DFT results

Q: What does r2SCAN give for ordered CuGa0.5Al0.5Se2 (#7)?
A: The volume per atom is 21.7 A^3/atom.

Q: What does r2SCANh give for NbRb2SCl5 (#107)?
A: The computed VBM–CBM gap is 2.86 eV.

Task: estimate the r2SCAN result for Pt2LiP (#225).
Answer: magnetization M 0.00 μ_B/atom

Task: estimate the r2SCANh result for CaSrBaP2 (#156).
Answer: computed direct band gap 2.23 eV and D_calc 3.32 g/cm3

Q: What does r2SCAN give for Tl2AlF5 (Cmcm)?
A: The magnetization M is 0.00 μ_B/atom.

Q: What does r2SCAN+D4 give for tetraphosphorus nonaoxide (P4O9) (#166)?
A: The D_calc is 2.63 g/cm3 and the E_compound − E_competing phases is 61 meV atom⁻¹.

Q: What does PBE give for Co2CaP2 (#139)?
A: The E_f is -0.87 eV per atom.

Task: estimate the r2SCAN result for CuCs2Sb (#12).
Answer: magnetization M 0.00 μ_B/atom

Task: estimate the r2SCAN+rVV10 result for InCd2NaS4 (#166).
Answer: magnetization M 0.00 μ_B/atom

Task: estimate the r2SCAN result for RuCrAs (#189).
Answer: magnetization M 0.00 μ_B/atom

Task: estimate the r2SCAN result for CuFe3S5 (P1).
Answer: volume per atom 19.8 A^3/atom

Task: estimate the r2SCAN+U result for FeNa2Br4 (#65).
Answer: largest atom-resolved magnetic moment 3.68 μ_B, volume magnetization μ0M 0.00 T and energy gain of the FM state over the most stable alternative spin configuration -1 meV per magnetic atom

Q: What does PBE give for Cs6OI2 (#128)?
A: The E_f is -0.96 eV per atom.

Task: estimate the r2SCAN result for FeMn2Nb3B3 (#63).
Answer: D_calc 7.25 g/cm3, E_compound − E_competing phases 28 meV atom⁻¹, cohesive energy per atom 5.98 eV per atom and Fermi-level density of states 0.33 per eV per atom

Task: estimate the r2SCAN result for dichromium nitride (Cr2N) (#162).
Answer: volume per atom 10.4 A^3/atom
As measured, Cr2N (P-31m) has a volume of 9.97 Å³/atom (diffraction).

Task: estimate the r2SCAN+rVV10 result for Ni2Mn4YGe2 (#139).
Answer: D_calc 6.76 g/cm3, E_compound − E_competing phases 41 meV atom⁻¹, cohesive energy per atom 4.44 eV per atom and Fermi-level density of states 0.24 per eV per atom

Q: What does HSE06 give for Cs4I3Br (Pmm2)?
A: The E_f is -1.71 eV per atom.

Task: estimate the PBEsol, harmonic result for InTl3Cl6 (#2).
Answer: PBEsol frequency of the lowest zone-center optical mode (imaginary given as negative) 19 cm⁻¹, highest Γ-point phonon frequency without LO-TO splitting (PBEsol) 258 cm⁻¹, lowest phonon frequency at cell-doubling q-points (PBEsol, negative if imaginary) -13 cm⁻¹, largest imaginary phonon frequency from PBEsol (shown as negative, 0 if none) -13 cm⁻¹ and maximum phonon frequency (PBEsol) 270 cm⁻¹

Q: What does r2SCAN give for Li3Co2P3O11 (#1)?
A: The D_calc is 2.97 g/cm3, the E_compound − E_competing phases is 50 meV atom⁻¹ and the cohesive energy per atom is 5.12 eV per atom.

Task: estimate the r2SCAN result for Mn2Co3Li5O10 (#5).
Answer: volume per atom 8.5 A^3/atom

Task: estimate the PBE result for wurtzite ZnO (P63mc).
Answer: magnetization M 0.00 μ_B/atom
When ZnO (P63mc) is measured, the saturation moment per atom is 0.0045 μB (298 K, defect-induced, 480 nm sputtered oxygen-tuned film; thicker films diamagnetic, SQUID magnetometry).

Q: What does r2SCAN give for AgNa3O2 (#72)?
A: The D_calc is 4.00 g/cm3, the E_compound − E_competing phases is -32 meV atom⁻¹ and the cohesive energy per atom is 3.13 eV per atom.

Q: What does r2SCAN+rVV10 give for TmNaRb2Cl6 (#225)?
A: The E_f is -2.48 eV per atom.

Q: What does r2SCAN give for Os6MoSi (#187)?
A: The E_f is 0.14 eV per atom.

Q: What does r2SCAN give for Zn2PdZr (#63)?
A: The magnetization M is 0.00 μ_B/atom.

Q: What does r2SCAN+rVV10 give for stannite CdCu2SiTe4 (#121)?
A: The D_calc is 5.86 g/cm3, the E_compound − E_competing phases is 5 meV atom⁻¹ and the cohesive energy per atom is 3.26 eV per atom.
When CdCu2SiTe4 (I-42m) is measured, the density is 5.86 g/cm³ (stannite, 300 K, X-ray).

Task: estimate the r2SCAN+rVV10 result for RbAlSiS4 (I-4).
Answer: D_calc 2.45 g/cm3, E_compound − E_competing phases -26 meV atom⁻¹ and cohesive energy per atom 4.34 eV per atom

Task: estimate the r2SCAN+U result for FeBeNaO3 (#9).
Answer: computed VBM–CBM gap 3.24 eV

Task: estimate the r2SCAN result for GdBaAgTe3 (#63).
Answer: largest atom-resolved magnetic moment 7.02 μ_B, volume magnetization μ0M 0.00 T and energy gain of the FM state over the most stable alternative spin configuration 0.0 meV per magnetic atom

Task: estimate the r2SCAN+U+rVV10 result for NiLiBr3 (#161).
Answer: D_calc 4.65 g/cm3 and E_compound − E_competing phases 67 meV atom⁻¹

Q: What does r2SCAN+U give for MnOF2 (#15)?
A: The D_calc is 4.06 g/cm3 and the Fermi-level density of states is 0.204 per eV per atom.

Task: estimate the r2SCAN result for Pd3H2 (#164).
Answer: volume per atom 9.9 A^3/atom